First-principles data

| Formula | Space group | Case | Functional | Remark | Result | measured |
|---|---|---|---|---|---|---|
| CuRhSnS₄ | Imma | - | r2SCAN+rVV10 | - | V/N 18.4 Å^3/atom | - |
| alpha-rubidium azide | I4/mcm | - | HSEsol | - | V/N 18.2 Å^3/atom | - |
| MgO (magnesium oxide) | F4̄3m | (110)-oriented surface | DFT (r2SCAN) | - | semilocal electron affinity χ = E_vac − E_C 1.95 eV; ionisation potential from a semi-local functional 6.29 eV | MgO (Fm-3m): electron affinity = 1 eV, ionisation energy = 6.7 eV (MIES) |
| Cu3Au4 | I4/mmm | (001) surface | RPBE | relaxed again to a c axis 8% longer than its try's | DFT-RPBE adsorption energy E_ads of H 0.25 eV | - |
| RhPt | R3̄m | (101̄1)-oriented surface | DFT (r2SCAN) | - | work function 5.17 eV | - |
| LiNiSbO4 | P4122 | - | hybrid DFT (HSE06) | - | formation enthalpy -1.67 eV atom⁻¹ | - |
| Mg4CdS5 | P3m1 | - | DFT (r2SCAN) | - | ε_∞ (r2SCAN) 4.05 | - |
| Ti₄BeN₂ | Cmcm | (130)-oriented surface | DFT-PBEsol | - | work function 3.88 eV | - |
| Er₂MgSe₄ | Pnma | (101)-oriented surface, against: water | r2SCAN+rVV10 | about 1.5 eV more on a face of like energy; 4f levels left out | ionisation potential from a semi-local functional 5.26 eV; semilocal electron affinity χ = E_vac − E_C 2.83 eV | - |
| Ta₆O | C2/m | - | DFT (r2SCAN) | with most of the surface rearranged | elongation of the crystal's equilibrium form 1.03; flatness of the equilibrium crystal shape 1.037; largest {hkl} Wulff area fraction 15 %; Wulff-averaged surface energy 2.55 J/m^2; E_f of a 5 nm nanoparticle -0.295 eV atom⁻¹; Wulff shape sphericity Ψ 0.95 | - |
| Dy5Bi4Te | I4/m | - | DFT (r2SCAN) | - | elastic shear modulus 38 GPa; tensile modulus 95 GPa | - |
| AgNbO₃ (silver niobate) | C2/m | - | r2SCAN+rVV10 | - | V/N 13.8 Å^3/atom | AgNbO3 (Pbcm): volume = 12.15 Å³/atom (292 K, diffraction) |